DFT results

With HSE06@PBE, we obtain for β-Pb3P2O8 ((11-20) biaxial strain, ε∥ = +3%, ε⊥ = 0) a calculated direct band gap of 4.572 eV. With PBE, we obtain for Sc2AlN3 [R3] a calculated direct band gap of 2.342 eV. Calculations on a sheet of SnGeBi4Te8 with PBEsol yield a calculated direct band gap of 0.904 eV. With LDA, we obtain for SnO [Pmn2_1] a calculated direct band gap of 1.993 eV. Experimentally, SnO (P4/nmm) has a smallest direct gap of 2.27 eV. With PBEsol, we obtain for LiNbO2 [P63/mmc] (+2% biaxial strain in the (11-20) plane) a calculated direct band gap of 1.474 eV. Calculations on β-Sn3N4 with LAK yield a calculated direct band gap of 0.878 eV. Experiment gives Sn3N4 (Fd-3m) a band gap of 1.6 eV (powder, soft X-ray absorption and emission spectroscopy). With PW91, we obtain for Hf3ZrO8 [P-42m] a calculated direct band gap of 4.525 eV. Calculations on AsSbSe2Te [R3m] with HSE03 yield a calculated direct band gap of 0.456 eV. Calculations on InGa3O6 [Cm] (-2.4% equibiaxial strain in (100)) with HSE06@PBE yield a calculated direct band gap of 3.516 eV. When In0.5Ga1.5O3 (alloy, monoclinic beta-Ga2O3 type (dominant), C2/m) is measured, the band gap is 4.55 eV (film). With PBE, we obtain for SrCaTi2O6 [P4/mmm] a calculated direct band gap of 1.923 eV. Calculations on SrO2 [I4/mmm] with GW (G0W0 from PBE) yield a calculated direct band gap of 5.066 eV. Calculations on Ca2ZrTiO6 [I4/m] with PBEsol yield a calculated direct band gap of 2.883 eV. Calculations on Ca2SeSO6 [Pmn2_1] (+1.2% equibiaxial strain in (001)) with PBE yield a calculated direct band gap of 4.330 eV. Calculations on a sheet of Bi2InSbSe6 with r²SCAN+D3(BJ) yield a calculated direct band gap of 1.381 eV. With GW (G0W0 from PBE), we obtain for GeSi3 [R3m] (P = 4 GPa) a calculated direct band gap of 1.922 eV. Calculations on ScCu2InO4 [C2/m] (+1.5% uniaxial strain along [001]) with HSE06 yield a calculated direct band gap of 2.738 eV.